{"formula": "NaClO3", "sg": "P213", "xc": "LDA", "lattice constant a [Å]": 6.375, "lab value": "a = 6.568 Å (298 K)"}
{"formula": "rock-salt rubidium hydride", "sg": "Fm-3m, No. 225", "xc": "revPBE+D3", "lattice constant a [Å]": 5.990, "lab value": "a = 6.037 Å (X-ray diffraction)"}
{"formula": "bismuth oxide iodate (BiO(IO3))", "sg": "Pca2_1, No. 29", "xc": "optB88-vdW", "lattice constant a [Å]": 5.673, "lattice constant b [Å]": 11.106, "lattice constant c [Å]": 5.750, "lab value": "a = 5.658, b = 11.039, c = 5.748 Å (296 K, diffraction, on the paper's own axes)"}
{"formula": "Ca3ZrSi2O9", "sg": "P21/c", "xc": "r2SCAN+rVV10", "lattice constant a [Å]": 7.353, "lattice constant b [Å]": 10.141, "lattice constant c [Å]": 10.393, "cell angle β [degrees]": 91.05}
{"formula": "BaLa2In2S7", "sg": "Pbam", "xc": "r2SCANh", "lattice constant a [Å]": 11.671, "lattice constant b [Å]": 12.496, "lattice constant c [Å]": 4.083}
{"formula": "defect chalcopyrite cadmium thiogallate", "sg": "I-4, No. 82", "xc": "vdW-DF2", "lattice constant a [Å]": 5.741, "lattice constant c [Å]": 10.598, "lab value": "a = 5.577, c = 10.08 Å (defect chalcopyrite, 298 K)"}
{"formula": "indium niobate (InNbO4)", "sg": "P2/c, No. 13", "xc": "vdW-DF3-opt2", "lattice constant a [Å]": 4.864, "lattice constant b [Å]": 5.821, "lattice constant c [Å]": 5.168, "cell angle β [degrees]": 91.01, "lab value": "a = 4.836, b = 5.771, c = 5.144 Å (powder X-ray diffraction, on the paper's own axes)"}
{"formula": "strontium peroxide (SrO2)", "sg": "I4/mmm, No. 139", "xc": "rVV10", "lattice constant a [Å]": 3.570, "lattice constant c [Å]": 6.727, "lab value": "a = 5.03 Å (CaC2 type, larger face-centred tetragonal cell)"}
{"formula": "CsYCdSe3", "sg": "Cmcm, No. 63", "xc": "HSEsol", "lattice constant a [Å]": 4.227, "lattice constant b [Å]": 15.889, "lattice constant c [Å]": 11.013, "lab value": "a = 4.239, b = 15.819, c = 11.064 Å (153 K, diffraction, on the paper's own axes)"}
{"formula": "cubic Laves phase ScIr2", "xc": "optB88-vdW", "lattice constant a [Å]": 7.400, "lab value": "a = 7.347 Å (C15)"}
{"formula": "NaTl-type LiIn", "xc": "r2SCAN+D4", "lattice constant a [Å]": 6.802, "lab value": "a = 6.8 Å (B32)"}
{"formula": "CdSc2S4 thiospinel", "xc": "B3LYP", "lattice constant a [Å]": 10.899, "lab value": "a = 10.733 Å (spinel)"}